First-principles data

The (001) surface of brezinaite (Cr3S4) [C2/m] (5.4 Å film) was studied in PW91, where its net magnetic moment equals 0.91 μB per atom.
Within DFT-PBE, a thin film exposing the (001) face of Mn1 S1 (about 12 Å thick) (remark: not the ground state) is found to have a net magnetic moment of 2.10 μB per atom.
the O4 Ti1 V1 (010) surface [Cmmm, orthorhombic] (13.2 Å film) was studied in DFT (LDA), where its net magnetic moment equals 0.17 μB per atom.
Within DFT-PBE, the Nb1 O4 V1 (010) surface [P2_1/c, monoclinic] (9.4 Å film) is found to have a net magnetic moment of 0.33 μB per atom.
When Ni1 Pt1 (disordered, Fm-3m) is measured, the saturation moment per atom is 0.25 μB (disordered, vibrating sample magnetometer). Ni1 Pt1 [R-3m, rhombohedral] was studied in DFT-PBE, where its net magnetic moment equals 0.49 μB per atom.
Within DFT-PBEsol, Fe1 Ru1 [Fd-3m, cubic] (remark: not the ground state) is found to have a net magnetic moment of 0.77 μB per atom.
Within DFT-PBEsol, O6 Ru1 Sr2 Zr1 [P4/mmm, tetragonal] (remark: doubtful) is found to have a net magnetic moment of 0.11 μB per atom.
Within vdW-DF, a 2D sheet of Bi2 Mn1 Se2 Te2 [R3m, rhombohedral] (1 layer) is found to have a net magnetic moment of 0.71 μB per atom.
the Ni5 Pt1 (100) surface [C2/m, monoclinic] (18.4 Å film) was studied in DFT-PBEsol, where its net magnetic moment equals 0.62 μB per atom.
Within DFT-PBEsol, a thin film exposing the (100) face of Cr1 O2 (about 9 Å thick, with S for the outermost O) is found to have a net magnetic moment of 0.67 μB per atom.
Cu1 Fe1 Se2 [P3m1, trigonal] was studied in DFT-PBE, where its net magnetic moment equals 0.95 μB per atom.
As measured, GaFeO3 (orthorhombic Pc2_1n, Pna21) has a saturation moment per atom of 0.09 μB (ceramic, 5 K, vibrating sample magnetometry). LiNbO3-type GaFeO3 was studied in DFT-PBE (remark: not the ground state), where its net magnetic moment equals 1.00 μB per atom.
Within DFT-PBEsol, a 2D sheet of CdI2-type FeBr2 (1 layer) is found to have a net magnetic moment of 1.33 μB per atom.
the Fe3 Ni2 Pt1 (100) surface [Cmmm, orthorhombic] (7.3 Å film) was studied in DFT (LDA), where its net magnetic moment equals 1.68 μB per atom.
Within DFT-r2SCAN, the Al2 Cu1 Mn1 (110) surface [P4/mmm, tetragonal] (4.0 Å film) is found to have a net magnetic moment of 0.89 μB per atom.
the Co4 Ni1 Pt2 (100) surface [C2/m, monoclinic] (12.7 Å film) was studied in DFT-PBEsol, where its net magnetic moment equals 1.22 μB per atom.
the B20 MnSi (001) surface (6.7 Å film) was studied in DFT-PBEsol, where its net magnetic moment equals 0.86 μB per atom.
When Co2MnGa (Fm-3m) is measured, the saturation moment per atom is 1.02 μB. Within DFT-PBE, Heusler Co2MnGa [Fm-3m] is found to have a net magnetic moment of 1.04 μB per atom.
Ba1 Ni1 O6 Sr1 W1 [F-43m, cubic] was studied in DFT-PBE, where its net magnetic moment equals 0.20 μB per atom.
the Ni2 Pd1 (001) surface [C2/c, monoclinic] (6.3 Å film) was studied in vdW-DF, where its net magnetic moment equals 0.60 μB per atom.
A thin film exposing the (0001) face of Ni (about 12 Å thick) was studied in DFT (LDA), where its net magnetic moment equals 0.62 μB per atom.
Within DFT-PBE, N5 Ta1 Ti2 V1 Zr1 [Imm2, orthorhombic] is found to have a net magnetic moment of 0.10 μB per atom.
Within PBE+U, Cr1 Na1 S2 [P-3m1, trigonal] is found to have a net magnetic moment of 0.75 μB per atom.
Within DFT (LDA), Cr1 N2 Ti1 [P4/mmm, tetragonal] is found to have a net magnetic moment of 0.55 μB per atom.